1. YNiSb (F-43m), +0.8% biaxial strain in the (001) plane: LDA volume 20.3 Å³/atom [measured: unstrained YNiSb (F-43m): volume 20.96 Å³/atom (diffraction)]